cubic Fr2I6InLa in Fm-3m, #225 / r²SCAN+D3(BJ)-ATM / heat of formation -1.70 eV per atom
Cu3PS4 in P-43m / PET-MAD-S 1.6 (machine-learned potential) / polycrystalline P-wave velocity 5.531 km/s / transverse elastic wave velocity in the polycrystal 2.866 km/s / θD^el 370.0 K
trigonal AlGa2PSb2 in P3m1, #156, +2% biaxial strain in the (10-10) plane, other dimensions held / WC / density of electronic states g(E) within roughly 0.2 eV on either side of the Fermi level 0.046 states/eV per atom
cubic OSc3Sn in Pm-3m, #221, on the lattice of La3SnO / AM05 / density of electronic states g(E) within roughly 0.2 eV on either side of the Fermi level 1.632 states/eV per atom
monoclinic Bi2La2O4SSe in Pm, #6 / r²SCAN / heat of formation -2.21 eV per atom
La3LuLi4O4 in I4mm / r²SCAN / lowest zone-center optical phonon frequency (negative if imaginary) -71.56 cm^-1
cubic K2O6WZr in Fm-3m, #225 / HSE06 / heat of formation -2.60 eV per atom
rhombohedral InS2Sc in R3m, #160 / PET-OMAD-S (machine-learned potential) / single-crystal elastic constant C44 22.25 GPa / polycrystalline Poisson's ratio ν (Hill average) 0.270 / polycrystalline P-wave velocity 4.489 km/s / transverse elastic wave velocity in the polycrystal 2.520 km/s / θD^el 300.2 K
orthorhombic InTi4 in Immm, #71 / SCAN+rVV10 / volume 17.8 Å³/atom
monoclinic BaLu2Se6Sr in Cm, #8 / PBEsol (remark: without LO-TO splitting) / highest optical phonon frequency at Γ 216 cm^-1
tetragonal Cu2InPt in P4/mmm, #123 / PBEsol / bulk modulus B 165 GPa
Cs3AgTe in P63/m / SOGGA / volume 45.8 Å³/atom
tetragonal Ge3Si2Sn in I-4m2, #119 / GFN1-xTB (tight binding) (remark: without LO-TO splitting) / highest optical phonon frequency at Γ 341 cm^-1
Pb2Si in P3m1 / WC / heat of formation 0.43 eV per atom
trigonal Ge2Si in P-3m1, #164 / HSE06 / calculated minimum direct band gap 1.376 eV
tetragonal AsCuS2Sc2 in I-4m2, #119 / N12 (remark: without LO-TO splitting) / highest optical phonon frequency at Γ 353 cm^-1
trigonal Ge5Sn in P-3m1, #164 / PET-OMAD-S (machine-learned potential) / volume 24.7 Å³/atom
tetragonal Ba2IrNZn in P4/mmm, #123, +2% uniaxial strain along [110] / PBEsol / density of electronic states g(E) within roughly 0.2 eV on either side of the Fermi level 0.452 states/eV per atom / energy difference ΔE with respect to the unstrained lattice 0.882 meV per atom / uniaxial stress (tension positive) 0.570 GPa
Zn2C in P-3m1 / LDA / density of electronic states g(E) within roughly 0.2 eV on either side of the Fermi level 0.289 states/eV per atom / mean Fermi speed 8.293 10⁵ m/s
hexagonal MoP in P-6m2, #187 / MS1 / calculated electronic band gap 0.00 eV; vs observed: band gap 0 eV (a metal, no gap)
RuSF in P3m1 / rVV10 / volume 15.8 Å³/atom
tetragonal Al3PdSr in I4mm, #107 / vdW-DF3-opt1 / lowest zone-center optical phonon frequency (negative if imaginary) 100.9 cm^-1
orthorhombic C2HfNb in Pmmn, #59 / r²SCAN / resistivity ρ at 300 K 31.2 micro-ohm cm
Y4AuZn2Al in R-3m / BEEF-vdW / calculated electronic band gap 0.00 eV
rhombohedral F6FrPt in R-3m, #166, +1% biaxial strain in the (0001) plane / HSE03 (remark: doubtful: the run may have ended in a false, metastable or unconverged electronic or spin state) / density of electronic states g(E) within roughly 0.2 eV on either side of the Fermi level 1.782 states/eV per atom / energy difference ΔE with respect to the unstrained lattice 11.96 meV per atom / avg. in-plane stress (+ = tension) 0.180 GPa
monoclinic Mg2O3Zn in P21/m, #11 / HSE06 / heat of formation -2.34 eV per atom
rhombohedral BrH2La in R-3m, #166, at 3 GPa / rVV10 / lowest zone-center optical phonon frequency (negative if imaginary) 49.39 cm^-1
rhombohedral Al2MgO6Ti in R-3, #148 / PBEsol (remark: without LO-TO splitting) / highest optical phonon frequency at Γ 674 cm^-1
tetragonal AgGe2NiY in I-4m2, #119 / r²SCAN / density of electronic states g(E) within roughly 0.2 eV on either side of the Fermi level 0.394 states/eV per atom / polarization-averaged intraband plasma energy 4.902 eV / in-plane Drude plasma frequency 4.328 eV / free-carrier plasma energy in the c direction 5.884 eV / ρ0λ averaged over transport directions 13.54 10⁻¹⁶ Ω m² / in-plane ρλ product 17.00 10⁻¹⁶ Ω m²
tetragonal CdHg4SSe4 in I-4m2, #119 / PET-OMAD-S (machine-learned potential) / volume 28.0 Å³/atom
hexagonal AlCu2Sr in P63/mmc, #194 / HSE06 / lowest zone-center optical phonon frequency (negative if imaginary) 44.10 cm^-1
tetragonal BCo2 in I4/mcm, #140, at 8 GPa / LDA / density of electronic states g(E) within roughly 0.2 eV on either side of the Fermi level 1.085 states/eV per atom / degree of spin polarisation around EF -44.46 % / largest local magnetic moment (spin contribution) 0.680 μ_B; vs observed: BCo2 (tetragonal I4/mcm) at ambient pressure: ordered moment 0.76 μB (for Co, magnetization)